Calculated properties

## beryllium magnesium mercury sulfide (BeMg₃Hg₃S₇) (R3m)
PET-OMat-S (machine-learned potential) results
remark: without LO-TO splitting
ω_max(Γ): 585 cm-1

## ordered Mg₀.₅Zn₀.₅O (Pmn2₁), under uniaxial strain of -1% in the [010] direction
revPBE+D3 results
remark: without LO-TO splitting
ω_max(Γ): 535 cm-1

## SSb₂SeTe (R3m)
PBE+D3(BJ) results
remark: without LO-TO splitting
ω_max(Γ): 230 cm-1

## B₃GaN₂P₂ (Cm)
GFN1-xTB (tight binding) results
remark: without LO-TO splitting
ω_max(Γ): 873 cm-1

## CGe₃ (R3m)
PET-OMat-S (machine-learned potential) results
remark: without LO-TO splitting
ω_max(Γ): 594 cm-1

## cesium vanadium lead bromide (Cs₂VPbBr₆) (Fm-3m)
PET-OMat-S (machine-learned potential) results
remark: without LO-TO splitting
ω_max(Γ): 183 cm-1

## ZrO2 (Pca21), -1.5% biaxial strain in the (001) plane, other dimensions held
GGA-PBEsol results
remark: without LO-TO splitting
ω_max(Γ): 739 cm-1
measured: unstrained ZrO2 (monoclinic, P21/c): highest zone-centre phonon = 753 cm⁻¹ (powder, Raman spectroscopy)

## BiSb₃Se₃Te₃ (R3m)
PET-OMAD-S+D3(BJ) (machine-learned potential) results
remark: without LO-TO splitting
ω_max(Γ): 196 cm-1

## hafnium carbide (P6₃mc)
GGA-PBE results
remark: without LO-TO splitting
ω_max(Γ): 654 cm-1

## Ag₂CuIn intermetallic (Pmm2)
PET-MAD-S 1.6 (machine-learned potential) results
remark: without LO-TO splitting
ω_max(Γ): 177 cm-1

## strontium aluminum titanium oxide (SrAl₂TiO₆) (R32)
MACE-MPA-0 (machine-learned potential) results
remark: without LO-TO splitting
ω_max(Γ): 797 cm-1

## ordered Hf₀.₅Zr₀.₅O₂ (Cmmm)
PET-OMAD-S (machine-learned potential) results
remark: without LO-TO splitting
ω_max(Γ): 761 cm-1

## Cu₂SnBi intermetallic (P-6m2)
PET-OMat-S (machine-learned potential) results
remark: without LO-TO splitting
ω_max(Γ): 212 cm-1

## ordered In₀.₅Al₀.₅P₀.₅Sb₀.₃₇₅As₀.₁₂₅ (R3m), -0.5% (0001) biaxial strain
PET-MAD-S 1.6 (machine-learned potential) results
remark: without LO-TO splitting
ω_max(Γ): 416 cm-1

## ordered TiSi₀.₅Ge₀.₅ (Pmmm)
LDA results
remark: without LO-TO splitting
ω_max(Γ): 377 cm-1

## CuAu-I ordered In₀.₅Ga₀.₅As, under uniaxial strain of +3% in the [110] direction
PET-OMat-S (machine-learned potential) results
remark: without LO-TO splitting
ω_max(Γ): 224 cm-1

## SiC (F-43m), on the lattice of GeC
GGA-PBE results
remark: without LO-TO splitting
ω_max(Γ): 654 cm-1
measured: unstrained SiC (3C (zinc blende), F-43m): highest zone-centre phonon = 797.5 cm⁻¹ (292 K, FTIR reflectance)

## gallium aluminum phosphide (GaAl₆P₇) (R3m)
GFN1-xTB (tight binding) results
remark: without LO-TO splitting
ω_max(Γ): 421 cm-1

## ClCsFRb (P4mm), under uniaxial strain of +1% in the [110] direction
GGA-PBE results
remark: without LO-TO splitting
ω_max(Γ): 170 cm-1

## AlAsIn₂P₂ (Cm), under uniaxial strain of -1% in the [010] direction
GGA-PBEsol results
remark: without LO-TO splitting
ω_max(Γ): 415 cm-1

## Si (Ia-3), +2% biaxial strain in the (001) plane, other dimensions held
PET-OMAD-S (machine-learned potential) results
remark: without LO-TO splitting
ω_max(Γ): 439 cm-1
measured: unstrained Si (Fd-3m): highest zone-centre phonon = 523 cm⁻¹ (298 K, Raman scattering)

## ordered Ga₀.₆In₀.₄P (R3m)
PET-OMAD-S (machine-learned potential) results
remark: without LO-TO splitting
ω_max(Γ): 371 cm-1

## As₂GaIn₂P (Cm)
LDA results
remark: without LO-TO splitting
ω_max(Γ): 350 cm-1

## lanthanum ruthenium vanadium oxide (La₂RuVO₆) (P4/mmm)
MACE-MPA-0 (machine-learned potential) results
remark: without LO-TO splitting
ω_max(Γ): 639 cm-1

## BaCClNO (P2₁/m)
GGA-PBE results
remark: without LO-TO splitting
ω_max(Γ): 2211 cm-1

## CaAgAs (P-62m), -1.6% biaxial strain in the (0001) plane
PBE+D3(BJ) results
remark: without LO-TO splitting
ω_max(Γ): 252 cm-1

## GeSiSn (Cm), -0.8% (100) biaxial strain
GGA-PBE results
remark: without LO-TO splitting
ω_max(Γ): 381 cm-1

## TlYTe2 (I4/mcm)
LDA results
remark: without LO-TO splitting
ω_max(Γ): 192 cm-1

## PbCdS2 (R-3m), on the lattice of PbCdSe2
GGA-PBEsol results
remark: without LO-TO splitting
ω_max(Γ): 214 cm-1

## InGa2As3 (I-4m2)
GGA-PBEsol results
remark: without LO-TO splitting
ω_max(Γ): 250 cm-1

## ordered Mg₀.₂Hg₀.₈Se (I-4m2)
GGA-PBEsol results
remark: without LO-TO splitting
ω_max(Γ): 280 cm-1

## zinc blende ZnS (F-43m)
GGA-PBEsol results
remark: without LO-TO splitting
ω_max(Γ): 280 cm-1
measured: highest zone-centre phonon = 277.5 cm⁻¹ (16 K, Raman scattering)